[PBE] CuAl2-type NiTa2 (space group I4/mcm, No. 140): DOS near EF (about ±0.2 eV) = 0.984 states/eV per atom
[AM05] hcp Y (space group P63/mmc, No. 194): DOS near EF (about ±0.2 eV) = 1.954 states/eV per atom
[optB88-vdW] B2 RuV (space group Pm-3m, No. 221): DOS near EF (about ±0.2 eV) = 1.666 states/eV per atom, mean carrier speed at the Fermi energy = 2.990 10⁵ m/s
[PBEsol] δ-CuTi (space group P4/mmm, No. 123): DOS near EF (about ±0.2 eV) = 1.153 states/eV per atom, mean carrier speed at the Fermi energy = 3.921 10⁵ m/s, polycrystalline shear modulus in the Voigt-Reuss-Hill approximation = 27.54 GPa, Young's modulus (Voigt–Reuss–Hill average) = 77.53 GPa, c11 = 141.4 GPa, c12 = 139.0 GPa; vs observed: CuTi (amorphous): Young's modulus 98.1 GPa
[r²SCAN] zinc-blende FeN (space group F-43m): DOS near EF (about ±0.2 eV) = 0.537 states/eV per atom, mean carrier speed at the Fermi energy = 4.101 10⁵ m/s
[PBE] cubic LuN2 (space group Fm-3m, No. 225): DOS near EF (about ±0.2 eV) = 1.232 states/eV per atom, mean carrier speed at the Fermi energy = 3.526 10⁵ m/s
[PBE] face-centered cubic Ag, +1.5% isotropic strain within the (001) plane: DOS near EF (about ±0.2 eV) = 0.277 states/eV per atom, mean carrier speed at the Fermi energy = 13.90 10⁵ m/s, direction-averaged ωp = 8.941 eV, ωp (basal plane) = 8.946 eV, unscreened plasma frequency along c = 8.931 eV, orientation-averaged ρλ product = 8.726 10⁻¹⁶ Ω m²; vs observed: unstrained Ag (Fm-3m): plasma energy 9.17 eV (Drude fit to measured dielectric function), plasma energy 9.1 eV (300 K, infrared Drude fit), plasma energy 9.01 eV (Drude fit by eye to infrared optical constants)
[r²SCAN] tetragonal HfNNb (space group P4/nmm, No. 129): DOS near EF (about ±0.2 eV) = 0.446 states/eV per atom, polycrystalline shear modulus in the Voigt-Reuss-Hill approximation = 119.9 GPa, Young's modulus (Voigt–Reuss–Hill average) = 304.4 GPa, c11 = 357.0 GPa, c12 = 128.1 GPa, c13 = 153.5 GPa
[LDA] alpha-Al, +0.8% isotropic strain within the (111) plane: DOS near EF (about ±0.2 eV) = 0.385 states/eV per atom, mean carrier speed at the Fermi energy = 14.95 10⁵ m/s, direction-averaged ωp = 12.60 eV, ωp (basal plane) = 12.66 eV, unscreened plasma frequency along c = 12.48 eV, orientation-averaged ρλ product = 4.907 10⁻¹⁶ Ω m²; vs observed: unstrained Al (Fm-3m): plasma energy 14.8 eV, plasma energy 15 eV, product of resistivity and mean free path 7.6 10⁻¹⁶ Ω m² (single crystal, by Fuchs' model, residual resistivity against thickness)
[LAK] tetragonal Ni2Si2Y (space group I4/mmm, No. 139): DOS near EF (about ±0.2 eV) = 0.630 states/eV per atom
[LDA] Heusler InPd2Sc: DOS near EF (about ±0.2 eV) = 0.483 states/eV per atom, mean carrier speed at the Fermi energy = 6.430 10⁵ m/s
[LDA (VWN)] trigonal SiWZr (space group P3m1, No. 156): DOS near EF (about ±0.2 eV) = 0.548 states/eV per atom, mean carrier speed at the Fermi energy = 4.099 10⁵ m/s